Simulation summary

Q: What does evGW0@r2SCAN give for orthorhombic AgCNS [Pnnm] (ε_[001] = -2%, uniaxial)?
A: The theoretical electronic band gap is 4.06 eV.
When AgCNS (C2/c) is measured, the band gap is 3.4 eV (powder, nanostructure, diffuse reflectance).

Task: estimate the r2SCAN meta-GGA result for Hf3Ge2 [P4/mbm] (at 10 gigapascals).
Answer: theoretical electronic band gap 0.00 eV
Experiment gives Hf3Ge2 (P4/mbm) at ambient pressure a band gap of 0 eV (metallic, no gap).

Task: estimate the rVV10 result for C7H7IN2Te [P-1] (at 2 GPa).
Answer: theoretical electronic band gap 2.21 eV

Task: estimate the r2SCAN meta-GGA result for Mn4NiAl5 [P4/mmm] (-2% isotropic strain within the (100) plane).
Answer: theoretical electronic band gap 0.00 eV

Q: What does HSEsol give for NiAlCl6 [C2/m] (+1.5% isotropic strain within the (100) plane)?
A: The theoretical electronic band gap is 0.96 eV.

Q: What does r2SCAN+D3(BJ) give for Nb3Mo13 [Amm2]?
A: The theoretical electronic band gap is 0.00 eV.

Task: estimate the HSE06+D3(BJ) result for C12H12S4 [P21/c] (at 2 GPa).
Answer: theoretical electronic band gap 2.14 eV

Q: What does HSE06@PBE give for InAl2As3 [Imm2] (ε_[001] = -1%, uniaxial)?
A: The theoretical electronic band gap is 1.86 eV.

Task: estimate the DFT (PBEsol) result for Ag5Si [P-62m].
Answer: theoretical electronic band gap 0.00 eV

Task: estimate the DFT-LDA result for D022 ZrAl3 [I4/mmm].
Answer: theoretical electronic band gap 0.00 eV
As measured, ZrAl3 (tetragonal, I4/mmm) has a band gap of 0 eV (a metal, no gap).

Task: estimate the AM05 result for Cs3MoO3Cl3 [R3].
Answer: theoretical electronic band gap 3.35 eV

Q: What does HSEsol give for Ti4NiAg [P4/mmm]?
A: The theoretical electronic band gap is 0.00 eV.

Q: What does GW (G0W0@PBEsol) give for PbCd4Te5 [R3m]?
A: The theoretical electronic band gap is 1.40 eV.

Q: What does BEEF-vdW give for La6Sn3O2 [I4/mmm] (+0.8% isotropic strain within the (001) plane)?
A: The theoretical electronic band gap is 0.00 eV.

Q: What does HISS+SOC give for IBrCl2 [P-1]?
A: The theoretical electronic band gap is 2.91 eV.

Q: What does r2SCAN meta-GGA give for Pb3WO6 [Fm-3m] (at 3 gigapascals)?
A: The theoretical electronic band gap is 0.39 eV.

Q: What does DD-RSH-CAM give for CsSrBiBr6 [P-31c] (on the lattice of CsCaBiBr6)?
A: The theoretical electronic band gap is 6.01 eV.

Task: estimate the DD-RSH-CAM result for anticotunnite lithium oxide (at 12 gigapascals).
Answer: theoretical electronic band gap 10.83 eV
Experimentally, Li2O (Fm-3m) at ambient pressure has a band gap of 8.0 eV.

Q: What does WC give for Be3Hg3SeTe5 [P3m1] (+2% uniaxial strain along [0001])?
A: The theoretical electronic band gap is 0.00 eV.

Task: estimate the PBEsol+DMFT result for Hg2RhAl3 [R-3m] (at 10 GPa).
Answer: theoretical electronic band gap 0.00 eV

Q: What does r2SCAN meta-GGA give for TiSiC2 [P63mc]?
A: The theoretical electronic band gap is 1.45 eV.

Task: estimate the r2SCAN meta-GGA result for NbPt3 [I4/mmm] ((001) biaxial strain, ε∥ = +2.4%, ε⊥ = 0).
Answer: theoretical electronic band gap 0.00 eV

Q: What does HSE06+D3(BJ) give for C4H9Cl2F3O3PSeSb [P21/c] (keeping the C4H9Cl2F3O3PSSb lattice)?
A: The theoretical electronic band gap is 4.58 eV.

Q: What does DFT (PBEsol) give for a nanosheet of Tl3Ga3Se4Te2?
A: The theoretical electronic band gap is 0.53 eV.

Q: What does TPSS give for CaMgPH [R-3m] ((0001) biaxial strain, ε∥ = +2%, ε⊥ = 0)?
A: The theoretical electronic band gap is 1.47 eV.

Task: estimate the EV93 result for Cu2GaAlS4 [P1].
Answer: theoretical electronic band gap 0.70 eV

Q: What does HISS give for ordered Mg0.5Zn0.5Pt3 [Fm-3m] (-0.8% isotropic strain within the (111) plane)?
A: The theoretical electronic band gap is 0.00 eV.

Task: estimate the HSE06@PBE result for ordered CdS0.5Se0.5 [P3m1] (under +1.12% shear between [11-20] and [1-100]).
Answer: theoretical electronic band gap 1.48 eV

Task: estimate the HSE06 hybrid DFT result for HfZrSi2O8 [P-42m].
Answer: theoretical electronic band gap 4.14 eV

Task: estimate the evGW0@PBEsol result for Cu2ZnCdGa2S6 [P1] (-2.4% isotropic strain within the (001) plane).
Answer: theoretical electronic band gap 1.37 eV

Q: What does HSE06 hybrid DFT give for scandium phosphate [P6222] (keeping the AlPO4 lattice)?
A: The theoretical electronic band gap is 7.09 eV.
Experimentally, unstrained ScPO4 (I41/amd) has a band gap of 7.2 eV.

Q: What does optB86b-vdW+U give for Mn2HfTeO8 [Cmmm] (ferromagnetic)?
A: The theoretical electronic band gap is 0.00 eV.